When GaAlN2 (Pmmn) (+1.5% shear strain between [010] and [001]) is calculated with OFR2, the calculated E_gap is 2.2 eV. We ran MS2 on tetragonal Al3Cu2Ta (P4/mmm) (same cell size and shape as TaCu2Zn3) and found that its DOS near EF (about ±0.2 eV) is 0.346 states/eV per atom. When cubic copper(I) tetracyanoborate (P-43m) ((111) biaxial strain, ε = +1.2%) is calculated with HSE, the calculated E_gap is 4.8 eV. We ran rVV10 on triclinic LiS8 (P-1) (remark: doubtful: the cells may differ in a second way, such as a distortion that only some of them made, so their differences needn't come from the stated change) and found that its lattice parameter b is 6.441 Å and its c-axis lattice parameter is 6.542 Å. When tetragonal SnCu4Sb (P4/mmm) is calculated with PET-OMat-S (machine-learned potential) (remark: doubtful: the cell is unstable against strain in DFT), the C44 is 25.80 GPa and the ν_VRH is 0.406. We ran HSE on YScGaN3 (P3m1) (+1% uniaxial strain along [1-100]) and found that its calculated lowest direct band-gap energy E_dir is 2.889 eV. We ran PET-OMat-S (machine-learned potential) on orthorhombic Al2PtTa (Cmmm) and found that its highest zone-center phonon frequency of the computed cell is 324.8 1/cm. We ran GGA-PBEsol on rhombohedral MoLi2NaF6 (R-3) (uniaxial strain ε = -1.5% along [0001]) and found that its magnetization M is 0.3 μB per atom. When tetragonal Zn4MgTe5 (I-4) is calculated with GGA-PBEsol, the cell volume per atom is 29 Å³/atom. We ran MACE-MPA-0 (machine-learned potential) on tetragonal Ga5CoY (P4/mmm) and found that its E_form is -0.5 eV per atom. We ran r2SCAN+SOC on orthorhombic WTaHf (Imma) and found that its E_form is -0.1 eV per atom. As measured, unstrained Mn3Ge (hexagonal, breathing kagome, P63/mmc) has an ordered moment of 2.2 μB (for Mn, 10 K, polarized neutron diffraction). We ran r2SCAN+rVV10 on hexagonal Mn3Ge (P63/mmc) (+0.8% biaxial strain in the (0001) plane) and found that its DOS near EF (about ±0.2 eV) is 0.737 states/eV per atom, its spin polarization near the Fermi level is -33.76 % and its maximum atom-resolved spin moment is 3.551 μ_B.